{"formula": "Nb5C2N3", "sg": "Cm", "case": "Ta substituting for Nb (site 3 of 5), 1 in 15", "xc": "DFT-PBE", "cell parameter a [angstrom]": 7.744, "cell length b [angstrom]": 2.999, "unit-cell edge length c [angstrom]": 10.05, "average bond length at the dopant site (6 nearest neighbors) [angstrom]": 2.239, "ΔV/V (per-atom volumes) [%]": -0.009}
{"formula": "Co2B", "sg": "No. 140", "case": "O_B, site fraction 1/8", "xc": "DFT-PBEsol", "cell parameter a [angstrom]": 4.904, "unit-cell edge length c [angstrom]": 4.243, "average bond length at the dopant site (10 nearest neighbors) [angstrom]": 2.176, "ΔV/V (per-atom volumes) [%]": 1.708}
{"formula": "L12 YAl3", "sg": "No. 221", "xc": "DFT-PBE", "cell parameter a [angstrom]": 4.262, "calculated density [g cm⁻³]": 3.644, "mean nearest-neighbour distance [angstrom]": 3.014, "mean separation ⟨d⟩ between aluminum and its 12 closest neighbors [angstrom]": 3.014, "observed": "YAl3 (phase not stated): density 3.613 g/cm³ (X-ray density)"}
{"formula": "HfSeTe", "sg": "No. 187", "case": "W_Hf (next to 6 Se), site fraction 1/8", "xc": "rev-vdW-DF2", "cell parameter a [angstrom]": 3.694, "unit-cell edge length c [angstrom]": 13.44, "average bond length at the dopant site (6 nearest neighbors) [angstrom]": 2.598, "ΔV/V (per-atom volumes) [%]": -3.075}
{"formula": "FeCo2Ni", "sg": "I-4m2", "xc": "DFT-PBEsol", "cell parameter a [angstrom]": 3.492, "unit-cell edge length c [angstrom]": 6.943}
{"formula": "KNi2Se2", "sg": "No. 139", "xc": "DFT-PBEsol", "cell parameter a [angstrom]": 3.872, "unit-cell edge length c [angstrom]": 12.76, "observed": "a = 3.91, c = 13.414 Å (tetragonal ThCr2Si2-type, powder, diffraction)"}
{"formula": "AuGaAl", "sg": "R-3m", "case": "Pt substituting for Au, 1 in 8", "xc": "DFT-PBEsol", "cell parameter a [angstrom]": 4.260, "average bond length at the dopant site (8 nearest neighbors) [angstrom]": 2.553, "ΔV/V (per-atom volumes) [%]": -0.681}
{"formula": "CsLaAsCl", "sg": "No. 160", "case": "S_Cl, site fraction 1/7", "xc": "DFT-PBEsol", "cell parameter a [angstrom]": 4.422, "unit-cell edge length c [angstrom]": 24.43, "average bond length at the dopant site (3 nearest neighbors) [angstrom]": 2.909, "ΔV/V (per-atom volumes) [%]": -0.619}
{"formula": "NbO2", "sg": "No. 70", "xc": "DFT (LDA)", "cell parameter a [angstrom]": 5.629, "cell length b [angstrom]": 5.630, "unit-cell edge length c [angstrom]": 8.636, "calculated density [g cm⁻³]": 6.063, "mean nearest-neighbour distance [angstrom]": 1.991, "mean separation ⟨d⟩ between niobium and its 6 closest neighbors [angstrom]": 2.035, "observed": "NbO2 (I41/a): density 5.9 g/cm³ (single crystal, 293 K)"}
{"formula": "Pt2NCl", "sg": "P-4m2", "xc": "DFT-PBEsol", "cell parameter a [angstrom]": 3.032, "unit-cell edge length c [angstrom]": 6.527}
{"formula": "half-Heusler TiCoSb", "sg": "No. 216", "xc": "DFT (r2SCAN)", "cell parameter a [angstrom]": 5.854, "calculated density [g cm⁻³]": 7.567, "mean nearest-neighbour distance [angstrom]": 2.535, "minimum atomic pair distance r_min [angstrom]": 2.535, "observed": "a = 5.882 Å (half-Heusler, MgAgAs type, ceramic, 300 K, X-ray powder diffraction with Ge standard)"}
{"formula": "GaAs", "xc": "DFT-PBE", "cell parameter a [angstrom]": 5.767, "observed": "a = 5.65 Å (300 K)"}
{"formula": "Pt5Ga3", "sg": "No. 65", "xc": "DFT (r2SCAN)", "cell parameter a [angstrom]": 7.499, "cell length b [angstrom]": 8.019, "unit-cell edge length c [angstrom]": 3.964, "observed": "a = 7.44, b = 8.031, c = 3.948 Å (diffraction, on the paper's own axes)"}
{"formula": "CoNi2Si6", "sg": "No. 164", "xc": "DFT-PBE", "cell parameter a [angstrom]": 3.803, "unit-cell edge length c [angstrom]": 9.413}
{"formula": "Ti4CN", "sg": "No. 65", "xc": "DFT (LDA)", "cell parameter a [angstrom]": 6.930, "cell length b [angstrom]": 6.937, "unit-cell edge length c [angstrom]": 3.036}
{"formula": "NbMoSe4", "sg": "No. 187", "xc": "PBE+D3(BJ)", "cell parameter a [angstrom]": 3.363, "unit-cell edge length c [angstrom]": 12.28}
{"formula": "LiCl", "sg": "R-3m", "case": "Pb substituting for Li, under +1% of biaxial strain in the (111) plane, 1 in 16", "xc": "DFT-PBEsol", "cell parameter a [angstrom]": 3.614, "unit-cell edge length c [angstrom]": 9.323, "average bond length at the dopant site (6 nearest neighbors) [angstrom]": 2.888, "ΔV/V (per-atom volumes) [%]": 6.390}
{"formula": "HfZrS3O", "sg": "No. 38", "case": "N_O, site fraction 1/4", "xc": "DFT-PBE", "cell parameter a [angstrom]": 3.567, "cell length b [angstrom]": 8.677, "unit-cell edge length c [angstrom]": 7.690, "average bond length at the dopant site (3 nearest neighbors) [angstrom]": 2.053, "ΔV/V (per-atom volumes) [%]": 0.353}
{"formula": "GaAlNAs", "sg": "No. 160", "xc": "DFT (r2SCAN)", "cell parameter a [angstrom]": 3.590, "unit-cell edge length c [angstrom]": 17.82, "calculated density [g cm⁻³]": 4.647, "mean nearest-neighbour distance [angstrom]": 2.058, "minimum atomic pair distance r_min [angstrom]": 1.871}
{"formula": "perovskite KNiF3", "case": "Ba_K, x_Ba = 12.5%", "xc": "DFT-PBEsol", "remark": "doubtful: the cells may be in different spin or electronic states, so their differences needn't come from the stated change", "cell parameter a [angstrom]": 4.030, "average bond length at the dopant site (12 nearest neighbors) [angstrom]": 2.784, "ΔV/V (per-atom volumes) [%]": 5.976}
{"formula": "In8Te3Se3S2", "sg": "No. 156", "case": "Si_In (site 4 of 8), x_Si = 12.5%", "xc": "PBE+D3(BJ)", "cell parameter a [angstrom]": 4.092, "unit-cell edge length c [angstrom]": 33.03, "average bond length at the dopant site (4 nearest neighbors) [angstrom]": 2.518, "ΔV/V (per-atom volumes) [%]": -1.791}
{"formula": "ZnGeN2", "sg": "R3m", "xc": "DFT-PBE", "cell parameter a [angstrom]": 3.224, "unit-cell edge length c [angstrom]": 15.97}
{"formula": "TiO2", "sg": "No. 180", "xc": "DFT-PBEsol", "cell parameter a [angstrom]": 5.706, "unit-cell edge length c [angstrom]": 6.267}
{"formula": "Pb3SnO4", "sg": "No. 6", "xc": "rev-vdW-DF2", "cell parameter a [angstrom]": 5.574, "cell length b [angstrom]": 4.675, "unit-cell edge length c [angstrom]": 5.913, "calculated density [g cm⁻³]": 8.702, "mean nearest-neighbour distance [angstrom]": 2.217, "∠(a, c) of the conventional cell [deg]": 95.11}